{"compound": "L12 ScAl3", "space_group": "Pm-3m", "system": "at 10 GPa", "method": "DFT (LDA)", "remark": "without LO-TO splitting", "highest-frequency Γ mode without LO–TO splitting [1/cm]": 394}
{"compound": "rhombohedral Sb", "space_group": "R-3m", "system": "ε_biax = +2% in the (0001) plane", "method": "SevenNet-0 (machine-learned potential)", "remark": "without LO-TO splitting", "highest-frequency Γ mode without LO–TO splitting [1/cm]": 127, "lab value": "unstrained Sb (A7 (Sb-I), R-3m): highest zone-centre phonon = 149.8 cm⁻¹ (300 K, Raman spectroscopy)"}
{"compound": "In2GaN3", "space_group": "P-3m1", "method": "DFT-r2SCAN", "remark": "without LO-TO splitting", "highest-frequency Γ mode without LO–TO splitting [1/cm]": 585}
{"compound": "SrSn2Si2", "space_group": "P-3m1", "method": "PET-OMAD-S (machine-learned potential)", "remark": "without LO-TO splitting", "highest-frequency Γ mode without LO–TO splitting [1/cm]": 262}